Simulation summary

crystal & symmetry & case & method & remark & result & observed \\
\hline
C₃BrN & P2₁/m & - & PET-OMAD-S+D3(BJ) (machine-learned potential) & - & volume per atom 17.7 Å³ per atom & - \\
MgIn₂S₄ & I4̄ & - & DFT-PBEsol & - & bulk modulus K 30 GPa & - \\
fluorite-type SrCl2 & Fm-3m & -4.5% biaxial strain in the (001) plane, other dimensions held & DFT-PBEsol & - & average nearest-neighbor distance 2.905 Å; minimum first-shell coordination distance d_min of Cl 2.905 Å; longest Cl bond length in the first coordination shell 2.905 Å & - \\
MnGa & Pm3̄m & - & DFT-PBEsol & - & volume per atom 12.3 Å³ per atom & - \\
MgZnO2 & I41/amd & - & DFT-r2SCAN & - & lattice thermal conductivity (κxx + κyy + κzz)/3 at 300 K 16.33 W/mK; lattice contribution to the thermal conductivity normal to the c axis at 300 K 16.84 W/mK; lattice contribution to the c-axis thermal conductivity at 300 K 15.33 W/mK; isotopically pure lattice thermal conductivity κ_pure at 300 K, averaged over x, y and z 16.56 W/mK & - \\
Pb₆SeSTe₄ & C2/m & - & DFT-HSE06 & - & volume per atom 32.2 Å³ per atom & - \\
SiTe₂ & I4̄2d & -1.6% uniaxial strain along [001] & r2SCANh & - & calculated Eg^dir 2.282 eV & - \\
YZrAs₂ & C2/m & - & PET-MAD-S 1.6 (machine-learned potential) & - & maximum zone-centre phonon frequency ω_max of the modelled cell 223.7 cm⁻¹ & - \\
Ba₂ZrGeO₆ & P4/mmm & - & rigid-ion Morse (force field) & - & wavenumber of the lowest-lying optical phonon at the Brillouin zone centre (negative if imaginary) -150.4 cm⁻¹ & - \\
MgFeNi₂C & P4/mmm & - & DFT-PBEsol & - & near-Fermi-level density of states (DOS, window half-width ≈ 0.2 eV) 0.509 states/eV per atom; spin polarisation in the vicinity of the Fermi level -15.09 %; isotropic shear modulus μ (Hill approximation) 102.5 GPa; polycrystalline Young's modulus (Hill) 262.0 GPa; elastic stiffness c11 378.2 GPa; elastic stiffness c12 102.4 GPa & - \\
GaAl₃BAs₅ & R3m & -2.25% biaxial strain in the (0001) plane & PET-OMat-S (machine-learned potential) & - & wavenumber of the lowest-lying optical phonon at the Brillouin zone centre (negative if imaginary) 47.88 cm⁻¹ & - \\
B20 RuGe & P2₁3 & -1% uniaxial strain along [111] & evGW@r2SCAN & doubtful & calculated E_gap 0.30 eV & unstrained RuGe (B20 cubic, P213): band gap 0.15 eV (ceramic, electrical resistivity) \\
TaN & Pm3̄m & - & DFT-PBEsol & - & near-Fermi-level density of states (DOS, window half-width ≈ 0.2 eV) 0.733 states/eV per atom; isotropic shear modulus μ (Hill approximation) 76.17 GPa; polycrystalline Young's modulus (Hill) 210.5 GPa; elastic stiffness c11 469.4 GPa; elastic stiffness c12 211.2 GPa; elastic stiffness c44 52.73 GPa & TaN (hexagonal): Young's modulus 590 GPa \\
ZrSi₂C₃ & Imm2 & -2.4% biaxial strain in the (100) plane & DFT-HSE06 & - & calculated E_gap 0.94 eV & - \\
BaCoIrCu & Cm & - & DFT-PBEsol & - & calculated E_gap 0.00 eV & - \\
3R-WS₂ & R3m & +4.5% biaxial strain in the (0001) plane & DFT (LDA) & - & volume per atom 18.1 Å³ per atom & unstrained WS2 (R3m): volume 17.74 Å³/atom (diffraction) \\
Ti₄IrCu & P4/mmm & - & DFT (LDA) & - & heat of formation -0.41 eV per atom & - \\
La₄PAsSb₂ & P2/m & -0.5% uniaxial strain along [001] & r2SCAN+D3(BJ)-ATM+SOC & - & near-Fermi-level density of states (DOS, window half-width ≈ 0.2 eV) 0.081 states/eV per atom & - \\
Sn₂Cd₃SSe₄ & R3m & - & DFT-r2SCAN & - & volume per atom 24.1 Å³ per atom & - \\
LaNiAl & P6̄2m & - & DFT-HSE06 & doubtful: it includes the strain energy of another functional's geometry & heat of formation -0.54 eV per atom & - \\
ordered Mg₀.₇₅Zn₀.₂₅S & Cmmm & - & DFT-r2SCAN & - & heat of formation -1.42 eV per atom & - \\
CSi₅ & P3m1 & - & DFT-PBEsol & - & near-Fermi-level density of states (DOS, window half-width ≈ 0.2 eV) 0.137 states/eV per atom; isotropic shear modulus μ (Hill approximation) 57.21 GPa; polycrystalline Young's modulus (Hill) 144.6 GPa; elastic stiffness c11 158.4 GPa; elastic stiffness c12 51.48 GPa; elastic stiffness c13 65.88 GPa & - \\
Sr₂TlInBr₆ & R3 & - & DFT-r2SCAN & - & lattice parameter a 8.148 Å; unit cell dimension c 20.41 Å; density ρ 4.133 g/cm³; average nearest-neighbor distance 3.089 Å; average distance from Br to its 4 nearest neighbors 3.200 Å & - \\
FeIrRh₃ & Cm & - & DFT-r2SCAN & not the ground state & average distance from Ir to its 12 nearest neighbors 2.679 Å; average distance from Rh to its 12 nearest neighbors 2.682 Å & - \\